PBEsol predicts that hexagonal hafnium tungsten nitride (HfWN2) [P-6m2] has a volume of 11 Å3/atom.
PBE gives L12-ordered Au3Cu (biaxially strained by +1.5% in the (001) plane) a volume of 17 Å3/atom. Experimentally, unstrained Au3Cu (Pm-3m) has a volume of 17.07 Å³/atom (diffraction).
MACE-MPA-0 (machine-learned potential) gives Ba3Ti2NbO9 [Cmmm] a volume of 14 Å3/atom.
PBEsol predicts that rhombohedral CeB3C3 [R3m] (biaxially strained by -3% in the (0001) plane) has a volume of 9 Å3/atom.